First-principles data

We ran PET-MAD-S 1.6 (machine-learned potential) on CdI2-type palladium ditelluride (at 1.5 gigapascals) and found that its mean atomic volume is 24.5 A^3/atom. When PdTe2 (P-3m1) at ambient pressure is measured, the volume is 23.90 Å³/atom (113 K, diffraction).
When ZrNiSi4 (space group No. 166) is calculated with PBE, the mean atomic volume is 15.9 A^3/atom.
We ran MACE-MPA-0 (machine-learned potential) on Ti4Ru5Ni (space group P4/mmm) and found that its mean atomic volume is 14.2 A^3/atom.
When In3Ga5N4As4 (space group No. 156) ([1-100] axis strained uniaxially by -1.5%) is calculated with PET-MAD-S 1.6 (machine-learned potential), the mean atomic volume is 18.2 A^3/atom.
When AlB2-type magnesium diboride ([1-100] axis strained uniaxially by +4.5%) is calculated with r2SCAN, the mean atomic volume is 9.9 A^3/atom. Measurements on unstrained MgB2 (P6/mmm) find a volume of 9.68 Å³/atom (diffraction).
When hexagonal dichromium nitride is calculated with PBEsol, the mean atomic volume is 9.3 A^3/atom. Experimentally, it has a volume of 9.97 Å³/atom (diffraction).
When InAlPSb (space group Pmm2) is calculated with RPBE, the mean atomic volume is 28.9 A^3/atom.
When Ga2B2N3P (space group No. 25) (at 6 gigapascals) is calculated with PBE+D3(BJ), the mean atomic volume is 10.3 A^3/atom.
We ran r2SCAN on In2GaAl2P5 (space group No. 160) ([1-100] axis strained uniaxially by +1.2%) and found that its mean atomic volume is 22.6 A^3/atom.
When tetragonal perovskite BTO (-0.5% (001) biaxial strain) is calculated with PBEsol+U, the mean atomic volume is 12.7 A^3/atom. Experiment gives unstrained BaTiO3 (P4mm) a volume of 12.86 Å³/atom (diffraction).
We ran PBE on VTiGeSi3 (space group C2) and found that its mean atomic volume is 13.9 A^3/atom.
When Ba2LaVO6 (space group C2/m) is calculated with WC, the mean atomic volume is 15.0 A^3/atom.
We ran r2SCAN on silver indium diselenide (space group No. 141) and found that its mean atomic volume is 22.6 A^3/atom. When AgInSe2 (I-42d) is measured, the volume is 27.00 Å³/atom (diffraction).
When SiGe (space group No. 44) is calculated with GFN1-xTB (tight binding), the mean atomic volume is 23.1 A^3/atom.
We ran PET-MAD-S 1.6+D3(BJ) (machine-learned potential) on Ba2TiSnO6 (space group No. 99) ([110] axis strained uniaxially by -1.5%) and found that its mean atomic volume is 13.3 A^3/atom.
When VMoN2 (space group No. 164) (P-3m1-ordered, unlike-pair fraction 12%) is calculated with PBE, the mean atomic volume is 9.4 A^3/atom.
When Be4TeO7 (space group No. 216) is calculated with PBEsol, the mean atomic volume is 9.2 A^3/atom. Experiment gives it a volume of 9.06 Å³/atom (diffraction).
When Ni3Ag3Sn2 (space group No. 115) is calculated with LDA, the mean atomic volume is 14.7 A^3/atom.
We ran MACE-MPA-0 (machine-learned potential) on BaSrHf2S6 (space group No. 187) and found that its mean atomic volume is 25.6 A^3/atom.
We ran PET-MAD-S 1.6 (machine-learned potential) on NbTaRuCo5 (space group Pmm2) (at 7.5 GPa) and found that its mean atomic volume is 11.9 A^3/atom.
We ran r2SCAN on Li13Sn5 (space group No. 164) ([1-100] axis strained uniaxially by +1.6%) and found that its mean atomic volume is 18.2 A^3/atom. In experiments on unstrained Li13Sn5 (P-3m1), the volume is 18.20 Å³/atom (diffraction).
When MgAs2O6 (space group No. 136) is calculated with MACE-MPA-0 (machine-learned potential), the mean atomic volume is 9.9 A^3/atom.
When O'3-sodium nickelate is calculated with SevenNet-l3i5 (machine-learned potential), the mean atomic volume is 10.2 A^3/atom. Measurements on it find a volume of 9.98 Å³/atom (diffraction).
We ran vdW-DF-C09 on Pd2Cu (space group No. 63) (at 8 gigapascals) and found that its mean atomic volume is 13.1 A^3/atom.
We ran GFN1-xTB (tight binding) on Sn (space group P63/mmc) and found that its mean atomic volume is 34.5 A^3/atom. When Sn (I41/amd) is measured, the volume is 27.06 Å³/atom (298 K, diffraction).
We ran SevenNet-0 (machine-learned potential) on FeCo4Ni (space group No. 156) (+1% (0001) biaxial strain) and found that its mean atomic volume is 11.0 A^3/atom.
We ran PBE on NbWO4 (space group Cmmm) (+3% biaxial strain in the (001) plane) and found that its mean atomic volume is 12.1 A^3/atom.
When BaSrTi2O6 (space group R3m) (-0.8% biaxial strain in the (0001) plane) is calculated with PBE, the mean atomic volume is 12.8 A^3/atom.
When Ti3MoSi2C6 (space group No. 5) is calculated with r2SCAN, the mean atomic volume is 12.1 A^3/atom.
We ran PBEsol on carbon (space group No. 227) (at 2 gigapascals) and found that its mean atomic volume is 5.6 A^3/atom. Experimentally, C (Fd-3m) at ambient pressure has a volume of 5.67 Å³/atom (293 K, diffraction).
When tantala (space group No. 12) ([010] axis strained uniaxially by +1.6%) is calculated with PET-MAD-S 1.6 (machine-learned potential), the mean atomic volume is 17.0 A^3/atom. In experiments on unstrained Ta2O5 (Pmmm), the volume is 12.73 Å³/atom (diffraction).
We ran PBE+D3(BJ) on ZrMo3S8 (space group No. 25) and found that its mean atomic volume is 18.1 A^3/atom.